LDA run on BAs (boron arsenide) (No. 194) finished: volume = 18 Å³ per atom [experiment: BAs (F-43m): volume 13.63 Å³/atom (diffraction)]
PBEsol run on PtTl4 (Im-3m), at 3 GPa finished: volume = 27 Å³ per atom
PBE run on Hf2ZrRuN4 (No. 47) finished: volume = 11 Å³ per atom
PBE run on InGaAs2 (No. 156), (10-10) plane strained biaxially by -2% finished: volume = 26 Å³ per atom
r2SCAN run on TiTa (No. 65), -2.4% [100] uniaxial strain finished: volume = 17 Å³ per atom
PBEsol run on SnGe3O8 (Immm), +0.8% uniaxial strain along [010] finished: volume = 10 Å³ per atom
MACE-MPA-0 (machine-learned potential) run on RbKPtI6 (F-43m), +0.75% uniaxial strain along [111] finished: volume = 42 Å³ per atom
PBEsol run on La3Pb (No. 221) finished: volume = 31 Å³ per atom